Simulation summary

Task: estimate the PBE result for HfTaCN [No. 160].
Answer: density 13.87 g/cm^3, nearest-neighbor distance averaged over all atoms 2.238 angstrom, a 3.190 angstrom, lattice constant c 15.71 angstrom and mean Ta–neighbor distance (6 nearest neighbors) 2.243 angstrom

Q: What does HSEsol give for a sheet of Bi$_2$Te$_3$ (bismuth telluride) (2L, θ = 180°, Te atop Te)?
A: The electron affinity is 4.36 eV.

Q: What does PBEsol give for ceria (cerium dioxide) [No. 225]?
A: The a is 5.405 angstrom, the density is 7.241 g/cm^3, the nearest-neighbor distance averaged over all atoms is 2.340 angstrom and the mean Ce–neighbor distance (8 nearest neighbors) is 2.340 angstrom.
In the lab, CeO2 (Fm-3m) shows a = 5.4 Å (fluorite, powder, X-ray diffraction) and a density of 7132 kg/m³ (296 K).

Task: estimate the PET-MAD-S 1.6 (machine-learned potential) result for La3Pb [Pm-3m].
Answer: V/N 33.5 Å³ per atom

Q: What does PBE give for SrH$_2$ (strontium hydride) [No. 225]?
A: The bulk modulus K is 36 GPa.
In experiments on SrH2 (P63/mmc), the bulk modulus is 42.4 GPa (extrapolated to zero pressure from above about 7 GPa, at room temperature, by x-ray diffraction under compression, on a powder).

Q: What does PBE give for NiRuSi$_4$ [No. 123] (1/1 superlattice)?
A: The V/N is 14.5 Å³ per atom.

Q: What does EAM (force field) give for TaMo2 [Fmmm]?
A: The V/N is 16.3 Å³ per atom.

Q: What does PET-MAD-S 1.6+D3(BJ) (machine-learned potential) give for cubic barium fluoride?
A: The V/N is 19.6 Å³ per atom.
Experimentally, it has a volume of 19.86 Å³/atom (diffraction).